DFT results

Compound, Symmetry, Functional, Formation enthalpy [eV per atom], experiment
Pd3LaSi, P4/nmm, r²SCAN, -0.90, -
zinc-blende ZnS, -, r2SCANh, -1.03, "formation enthalpy = -206.1 kJ/mol, or -1.068 eV/atom"
Hf4ScC5, I4/m, r²SCAN, -0.96, -
Nb2IrBa2TlO9, R-3m, r²SCAN, -2.45, -
Zr3Th2Y4O14Br2F2, P-3m1, r2SCAN+rVV10, -3.79, -
SrCa2(O2)3, C2/c, r²SCAN, -2.12, -
ordered Ga0.5Al0.5Te, C2/c, r²SCAN, -0.33, -
W2TiC3, P6_3/mmc, r²SCAN, -0.47, -
TiWO5, Pnma, r2SCAN+U, -2.62, -
Pt6Ni10SiTe31, P3m1, r²SCAN, -0.28, -
Lu2OF4, Pmc2_1, r²SCAN, -4.28, -
ReTa7La4Rb4O28, P1, r2SCANh, -3.10, -
VSr2O4I, Pbcm, r²SCAN, -2.95, -
CoMnSc, Imma, r²SCAN, -0.23, -
In2Se3, Fddd, r2SCAN+rVV10, -0.65, "In2Se3 (hexagonal): formation enthalpy = -343 kJ/mol, or -0.711 eV/atom"
SrTcO3, Pnma, r²SCAN, -2.43, -
Ba24AuIn16P31, P1, HSEsol, -0.94, -
Y2Gd2K2O3NI5, C2/m, HSEsol, -2.36, -
Ga4Zr10Sc2C7Br, P6_3/mmc, r²SCAN, -0.93, -
β-divanadium pentoxide, -, r2SCAN+rVV10, -2.49, V2O5 (Pmmn): formation enthalpy = -370.6 kcal/mol (298.15 K)
InScAgNaO4, P2_1/m, r²SCAN, -2.16, -
Co2FeSi3, P2_12_12_1, r²SCAN, -0.42, -
ordered Mg0.5Zn0.5Pt, I4/mmm, r²SCAN, -0.78, -
Sc19CsC14, I4/m, r²SCAN, -0.53, -
CsBa7Ir12O38, R3, r²SCAN, -1.49, -
strontium pyrotantalate, Pnnm, r²SCAN, -3.31, -
layered perovskite MoSr2O4, -, r²SCAN, -2.75, -
vanadium dioxide fluoride, C2/m, r2SCAN+rVV10, -2.64, -
Ag3In2As3O12, R-3c, HSE06, -1.12, -
ilmenite-type magnesium titanium trioxide, -, r2SCANh, -3.27, "formation enthalpy = -1570 kJ/mol (298 K, Kubaschewski's thermochemical tables)"
GdGa, Cmcm, r²SCAN, -0.71, -
SnInCu2, P4/mmm, r²SCAN, 0.23, -